InMgPt2 (I4/mmm), (001)-plane biaxial strain: -1.5% by r2SCAN → density of electronic states g(E) within roughly 0.2 eV on either side of the Fermi level 0.205 states/eV per atom, mean magnitude of the group velocity on the Fermi surface 11.78 10⁵ m/s, strain energy per atom 5.112 meV per atom, mean in-plane stress σ∥ (positive = tensile) -3.555 GPa
NiO6SeSr (P312), external pressure of 4 GPa by SG4 (remark: doubtful) → low-frequency dielectric constant 10.8
AsBeLi (P63mc) by PBEsol → bulk modulus 74 GPa
Cd4Zn2SeS3Te2 (C2), -1.5% biaxial strain in the (001) plane by Stillinger-Weber (force field) → strain energy per atom 3.175 meV per atom, mean in-plane stress σ∥ (positive = tensile) -1.310 GPa
Br4Cs3Fr3H2 (C2/m) by r2SCAN → ⟨dNN⟩ (Br site, 6-fold coordination) 3.661 Å
Ag5Pt (P-62m) by SCAN → density of electronic states g(E) within roughly 0.2 eV on either side of the Fermi level 0.295 states/eV per atom
Cd2MgS2Se (P1) by PET-OMAD-S (machine-learned potential) → E_f -0.80 eV per atom
zirconium ditelluride (ZrTe2) (R-3m), +1.2% [11-20] uniaxial strain by r2SCAN+D3(BJ) → softest optical mode frequency at q = 0 (negative if unstable) 102.1 cm-1
HfZrPtS6 (Cm), on the lattice of HfZrPtSe6 by HSE06 → calculated band gap Eg 2.00 eV
AgPt3 (P4/mmm) by LDA → density of electronic states g(E) within roughly 0.2 eV on either side of the Fermi level 1.459 states/eV per atom, mean magnitude of the group velocity on the Fermi surface 2.997 10⁵ m/s
AuBa2N (R-3m) by EV93 (remark: doubtful) → mean electronic dielectric constant ε∞ 9.986, long-wavelength refractive index n∞ averaged over polarisation directions 3.160
GeKSb (P3m1) by BEEF-vdW → bulk modulus 24 GPa
Ba2O5Tl2 (Ima2), (001)-plane biaxial strain: -2.4% by r2SCAN+SOC → volume 17.8 Å^3/atom; vs experiment: unstrained Ba2O5Tl2 (Pnma): volume 18.17 Å³/atom (diffraction)
O4VZn2 (C2/m) by PBEsol+DMFT → calculated band gap Eg 0.66 eV
Ba2MgS3 (Immm) by HSEsol → calculated band gap Eg 2.99 eV
AgAuBaF6 (C2) by r2SCAN (remark: doubtful) → calculated band gap Eg 0.70 eV